Calculated properties

| formula | space group | case | theory | remark | result | observed |
|---|---|---|---|---|---|---|
| GdPtBi | F-43m | - | PBEsol | - | a-axis length 6.686 Å; density 12.48 g/cm3; mean nearest-neighbour distance 2.895 Å | a = 6.68 Å (single crystal, X-ray diffraction) |
| SnPb3C2Ge2 | P3m1 | - | PBE | - | volume 25 A^3/atom | - |
| vacancy-ordered double perovskite Rb2PtBr6 | Fm-3m | - | HSE06@PBE | - | calculated Eg (direct) 2.306 eV | - |
| Fe5CoNi4 | P2/m | - | PBEsol | - | calculated band gap Eg 0.0 eV | - |
| PtNi | Pmmn | - | PBEsol | doubtful | average band velocity magnitude at EF 2.538 10⁵ m/s | - |
| Hf3Si3N8 | C2 | - | PBEsol | doubtful | harmonic mean of the directional hole effective masses 1.331 m₀ | - |
| ordered Hf0.5Zr0.25Ti0.25S2 | P2/m | +1.5% [010] uniaxial strain | PBE | - | calculated Eg (direct) 0.478 eV | - |
| ordered Mg0.4Zn0.6Se | R3m | - | LAK | doubtful: it includes the strain energy of another functional's geometry | formation energy from the elements -1.1 eV atom⁻¹ | - |
| kyanite (Al2SiO5) | - | - | PBEsol | doubtful: it includes the strain energy of another functional's geometry | formation energy from the elements -3.0 eV atom⁻¹ | formation enthalpy -2596 kJ/mol (kyanite, 298 K, adjusted within uncertainties for consistency among polymorphs, calorimetry and phase equilibria) |
| ScAl3O6 | P-3m1 | -3% biaxial strain in the (0001) plane | HSE06 | - | calculated band gap Eg 5.9 eV | - |
| HfSnO4 | Cmmm | (001) in-plane biaxial strain of +2% | PBE | - | E_strained − E_unstrained 9.295 meV per atom; ⟨σ∥⟩ (tension positive) 5.988 GPa | - |
| Rb2KCrO3 | P21/c | - | PBE+U | - | formation energy from the elements -1.7 eV atom⁻¹ | - |
| cubic ScN | - | - | MACE-MPA-0 (machine-learned potential) | - | volume 12 A^3/atom | volume 11.46 Å³/atom (diffraction) |
| Cu2ZnSnS4 | I-4 | +0.5% [001] uniaxial strain | PBE | - | volume 21 A^3/atom | unstrained Cu2ZnSnS4 (I-4): volume 20.02 Å³/atom (293 K, diffraction) |
| Hf3Nb3C4 | P3m1 | - | MACE-MPA-0 (machine-learned potential) | - | formation energy from the elements -0.6 eV atom⁻¹ | - |
| tetragonal PbTiO3 | P4mm | (110) in-plane biaxial strain of +0.8% | PBEsol | - | a-axis length 3.869 Å; density 7.833 g/cm3; mean nearest-neighbour distance 1.991 Å; shortest center-to-vertex distance in the O coordination polyhedron 1.758 Å; longest O–X distance (X = first-shell neighbor) 1.973 Å; strain perpendicular to the (110) plane -0.409 % | unstrained PbTiO3 (P4mm): density 7.9 g/cm³ (single crystal); unstrained PbTiO3 (tetragonal perovskite, P4mm): a = 3.902, c = 4.156 Å (single crystal, 298 K, neutron diffraction) |